First-principles data

Calculations on AuLuSn (P6_3mc) with DFT (PBEsol) (remark: doubtful) yield a bulk resistivity at room temperature of 33.8 uOhm cm.
Calculations on Cu (Fm-3m) with DFT (PBEsol) yield a bulk resistivity at room temperature of 1.7 uOhm cm. In the lab, it shows a resistivity of 1.673 μΩ cm (293 K).
Calculations on AlB2-type B2Sc (P6/mmm) (at 1.5 gigapascals) with r2SCAN meta-GGA yield a bulk resistivity at room temperature of 8.5 uOhm cm. In the lab, B2Sc (P6/mmm) at ambient pressure shows a resistivity of 15 μΩ cm (295 K).
With r2SCAN meta-GGA, we obtain for Ag (Fm-3m) (at 1.5 gigapascals) a bulk resistivity at room temperature of 1.7 uOhm cm. In the lab, Ag (Fm-3m) at ambient pressure shows a resistivity of 1.587 μΩ cm (polycrystal, 293 K, handbook value).
Calculations on B2 LiMg (Pm-3m) with r2SCAN meta-GGA yield a bulk resistivity at room temperature of 6.3 uOhm cm.
With DFT (PBEsol), we obtain for epsilon-H2Ti (remark: doubtful) a bulk resistivity at room temperature of 23.8 uOhm cm. Experimentally, H2Ti (Fm-3m) has a resistivity of 71 μΩ cm (polycrystal, 298 K, AC impedance at 10 Hz).
With r2SCAN meta-GGA, we obtain for AlCu2Ti (P4mm) a bulk resistivity at room temperature of 21.3 uOhm cm.
Calculations on Li5Sn2 (R-3m) with DFT (PBEsol) yield a bulk resistivity at room temperature of 16.3 uOhm cm.
With DFT (PBEsol), we obtain for Ag3Sb (P-3m1) a bulk resistivity at room temperature of 9.5 uOhm cm. As measured, Ag3Sb (phase not stated) has a resistivity of 108 μΩ cm.
Calculations on hcp Zn (P6_3/mmc) (at 20 gigapascals) with DFT (PBEsol) yield a bulk resistivity at room temperature of 4.3 uOhm cm. As measured, Zn (hcp, P63/mmc) at ambient pressure has a resistivity of 5.92 μΩ cm (293 K).
With DFT (PBEsol), we obtain for CsCl-type GaRu a bulk resistivity at room temperature of 11.2 uOhm cm.
Calculations on TiHfCO (P4/mmm) (on the lattice of TiHfCN) with r2SCAN meta-GGA yield a bulk resistivity at room temperature of 24.9 uOhm cm.
Calculations on C3Hf2Ta (P-3m1) (using the TaNb2C3 cell parameters) with DFT (PBEsol) yield a bulk resistivity at room temperature of 13.3 uOhm cm.
With r2SCAN meta-GGA, we obtain for fcc Ir (Fm-3m) (at 2.5 gigapascals) a bulk resistivity at room temperature of 4.5 uOhm cm. In experiments on Ir (Fm-3m), the resistivity is 4.93 μΩ cm (273 K, ideal pure strain-free limit, residual resistivity subtracted).
Calculations on BInSc3 (Pm-3m) (using the Sc3InN cell parameters) with r2SCAN meta-GGA yield a bulk resistivity at room temperature of 77.9 uOhm cm.
With DFT (PBEsol), we obtain for NaCl-type AsSc (at 2 gigapascals) a bulk resistivity at room temperature of 13.0 uOhm cm. In the lab, AsSc (Fm-3m) at ambient pressure shows a resistivity of 219 μΩ cm (powder, 300 K, four-lead).
With DFT (PBEsol), we obtain for PtCu3 (Pm-3m) (+2.4% uniaxial strain along [001], other dimensions held) (remark: doubtful) a bulk resistivity at room temperature of 3.8 uOhm cm. As measured, unstrained PtCu3 (ordered L1_2, Pm-3m) has a resistivity of 2.7 μΩ cm (298 K, phonon part only, residual resistivity subtracted).
Calculations on B2 AlCo (Pm-3m) with r2SCAN meta-GGA yield a bulk resistivity at room temperature of 3.5 uOhm cm. When it is measured, the resistivity is 14 μΩ cm (295 K).
With r2SCAN meta-GGA, we obtain for Nb2TaCN2 (P3m1) a bulk resistivity at room temperature of 22.6 uOhm cm.
Calculations on In2Ni (I4/mcm) with DFT (PBEsol) yield a bulk resistivity at room temperature of 10.2 uOhm cm.
Calculations on ordered Hf0.5Zr0.5B (P4/mmm) with DFT (PBEsol) yield a bulk resistivity at room temperature of 9.6 uOhm cm.
Calculations on D022 Al3Ti ((001) in-plane biaxial strain of +1.5%) with DFT (PBEsol) yield a bulk resistivity at room temperature of 11.7 uOhm cm. Experiment gives Al3Ti (I4/mmm) a resistivity of 20 μΩ cm (film, approximate value).
Calculations on C2WZr (P-6m2) with DFT (PBEsol) yield a bulk resistivity at room temperature of 23.4 uOhm cm.
With r2SCAN meta-GGA, we obtain for cubic H2Lu (at 8 gigapascals) a bulk resistivity at room temperature of 11.9 uOhm cm. Experiment gives H2Lu (cubic fluorite, Fm-3m) at ambient pressure a resistivity of 9.3 μΩ cm (295 K, four-probe resistivity).
Calculations on N3Ti2Zr (P-3m1) with r2SCAN meta-GGA yield a bulk resistivity at room temperature of 20.2 uOhm cm.
With r2SCAN meta-GGA, we obtain for ordered NiGe0.5Si0.5 (Pmm2) a bulk resistivity at room temperature of 10.3 uOhm cm.
With DFT (PBEsol), we obtain for Nb3Sb (Pm-3n) a bulk resistivity at room temperature of 62.9 uOhm cm. When it is measured, the resistivity is 72 μΩ cm (single crystal, 300 K, four-probe ac).
Calculations on N2TaTi (P-6m2) with DFT (PBEsol) yield a bulk resistivity at room temperature of 21.2 uOhm cm.
Calculations on AlB2-type B2Zr (at 10 gigapascals) with DFT (PBEsol) yield a bulk resistivity at room temperature of 4.2 uOhm cm. When B2Zr (hexagonal, P6/mmm) at ambient pressure is measured, the resistivity is 9.2 μΩ cm.
With DFT (PBEsol), we obtain for NaTl-type AlLi ((001) in-plane biaxial strain of -2%) (remark: doubtful) a bulk resistivity at room temperature of 30.5 uOhm cm. When unstrained AlLi (NaTl type, Fd-3m) is measured, the resistivity is 10 μΩ cm (approximate value).
Calculations on AlB2-type B2Nb (at 2 gigapascals) with DFT (PBEsol) yield a bulk resistivity at room temperature of 8.3 uOhm cm. In the lab, B2Nb (C32, hexagonal, P6/mmm) at ambient pressure shows a resistivity of 12 μΩ cm.
Calculations on hcp Mg ((0001) in-plane biaxial strain of -3%) with r2SCAN meta-GGA yield a bulk resistivity at room temperature of 3.9 uOhm cm. In the lab, unstrained Mg (hcp, P63/mmc) shows a resistivity of 4.35 μΩ cm (293 K).